First-principles data

perovskite LuGaO3
functional: hybrid DFT (HSE06)
calculated smallest direct band-gap energy Eg,dir: 5.74 eV
calculated band gap with SOC: 5.71 eV

Zn2SnO4 (space group I-42d)
functional: hybrid DFT (HSE06)
calculated smallest direct band-gap energy Eg,dir: 2.69 eV
calculated band gap with SOC: 2.69 eV

Ca2Ti3O8 (space group C2/m)
functional: HSEsol
calculated smallest direct band-gap energy Eg,dir: 4.69 eV
D_calc: 3.76 g/cm3
E_compound − E_competing phases: 2 meV atom⁻¹

Sr5Mn5O13 (space group P4/m)
functional: hybrid DFT (HSE06)
calculated smallest direct band-gap energy Eg,dir: 1.99 eV

CsYF4 (space group Cmcm)
functional: hybrid DFT (HSE06)
calculated smallest direct band-gap energy Eg,dir: 8.38 eV

BaSb2O6 (space group P-31m)
functional: hybrid DFT (HSE06)
calculated smallest direct band-gap energy Eg,dir: 4.94 eV

YInSe2 (space group R-3m)
functional: hybrid DFT (HSE06)
calculated smallest direct band-gap energy Eg,dir: 2.10 eV
calculated band gap with SOC: 1.22 eV

SrCaLaBiO6 (space group Pc)
functional: hybrid DFT (HSE06)
calculated smallest direct band-gap energy Eg,dir: 4.13 eV
calculated band gap with SOC: 3.77 eV
D_calc: 6.23 g/cm3
E_compound − E_competing phases: 51 meV atom⁻¹

Sr4As2O (space group I4/mmm)
functional: hybrid DFT (HSE06)
calculated smallest direct band-gap energy Eg,dir: 1.90 eV
calculated band gap with SOC: 1.74 eV

bixbyite In2O3 (space group Ia-3)
functional: hybrid DFT (HSE06)
calculated smallest direct band-gap energy Eg,dir: 2.63 eV
calculated band gap with SOC: 2.62 eV
D_calc: 7.07 g/cm3
E_compound − E_competing phases: -533 meV atom⁻¹
measured: band gap 2.8 eV (cubic), optical gap 3.75 eV (cubic bixbyite), density 7.18 g/cm³ (bcc)

PtGeS (space group Pca21)
functional: hybrid DFT (HSE06)
calculated smallest direct band-gap energy Eg,dir: 1.96 eV
calculated band gap with SOC: 1.39 eV

PbCu2O2 (space group C2/c)
functional: DFT (r2SCAN)
calculated smallest direct band-gap energy Eg,dir: 0.98 eV
calculated band gap with SOC: 0.75 eV
measured: band gap 1.7 eV (powder, optical measurement)